DFT results

Crystal, Case, Method, V_PBEsol [Å³/atom], PBEsol formation enthalpy ΔHf at 0 K [eV atom⁻¹], measured
InAs, compare: elements, DFT-PBEsol, 28.19, -0.199, "volume = 27.79 Å³/atom (diffraction), formation enthalpy = -58.6 kJ/mol (298 K)"